DFT results

r2SCAN+U predicts that orthorhombic Ca(VO)$_2$(PO$_4$)$_2$ [No. 43] has an isochoric specific heat at 298 K of 0.681 J/(g K). r2SCAN predicts that cubic Ba$_2$YAuO$_6$ [No. 225] (at a temperature of 600 K) has a lattice thermal conductivity of 2.4 W/(m K), an isotopically pure lattice thermal conductivity of 2.4 W/(m K), a lattice thermal conductivity in 100 nm grains of 2.1 W/(m K), a lattice thermal diffusivity of 0.90 mm²/s, an isochoric heat capacity of 2.65 MJ/(m³ K) and a heat capacity weighted anharmonic linewidth percent of frequency of 4.5. r2SCAN+rVV10 gives rhombohedral HfSe$_2$ [No. 166] (at a temperature of 600 K) a lattice thermal conductivity within one 100 nm grain (a) of 3.5 W/(m K), a lattice thermal conductivity within one 100 nm grain (b) of 3.5 W/(m K) and a lattice thermal conductivity within one 100 nm grain (c) of 0.64 W/(m K). r2SCAN and HSE06 gives tetragonal Gd$_2$ReO$_5$ [No. 85] a strongest infrared line of 583 cm-1, a strongest infrared line's intensity of 1520 km/mol, a total infrared intensity of 7287 km/mol and a highest polar longitudinal frequency of 777 cm-1. r2SCAN gives Li6WN4 [P42/nmc] a mean on site force constant (Li) of 81 N/m, a mean on site force constant (W) of 825 N/m and a mean on site force constant (N) of 260 N/m. r2SCAN+rVV10 gives monoclinic BaP$_2$ [No. 14] (at a temperature of 300 K) a median free path (heat carriers) of 7.1 nm, a median speed (heat carriers) of 1.7 km/s and a median lifetime (heat carriers) of 4.4 ps. Experimentally, PbSe (Fm-3m) has an electronic permittivity of 25.2 (298 K) and a refractive index of 4.85 (rock-salt, near infrared). r2SCAN and r2SCAN+rVV10 gives rock-salt PbSe an electronic permittivity of 17.6, an ionic permittivity of 180, a refractive index of 4.19, a birefringence of 0.000, a reflectance below the gap of 0.378 and an electronic polarisability of 11.7 Å³ per formula unit. Measurements on K4CuV5O15Cl (P4) find a volume of 16.40 Å³/atom (diffraction). r2SCAN predicts that tetragonal K$_4$CuV$_5$O$_{15}$Cl [No. 75] has a volume of 16 Å³/atom. r2SCAN predicts that beta-CeZnPO (at a temperature of 600 K) has a lattice thermal conductivity (a) of 4.1 W/(m K), a lattice thermal conductivity (b) of 4.1 W/(m K) and a lattice thermal conductivity (c) of 2.7 W/(m K). r2SCAN+rVV10 gives tetragonal NdTeCl [No. 129] (remark: 4f levels left out) an energy above hull of 0.0 meV/atom, a density of 6.29 g/cm³ and a formation energy with spin-orbit coupling of -2.209 eV/atom. r2SCAN predicts that kesterite Cu2ZnSnSe4 [I-4] has a percent change of axes for 1 percent of volume (a) of 0.34 and a percent change of axes for 1 percent of volume (c) of 0.32. r2SCAN predicts that cubic ordered AlSb$_{0.125}$As$_{0.875}$ [No. 216] (at a temperature of 600 K) has a cubic forces at classical thermal displacements percent of harmonic of 22 and a four phonon percent of heat carrying phonons scattering of 24.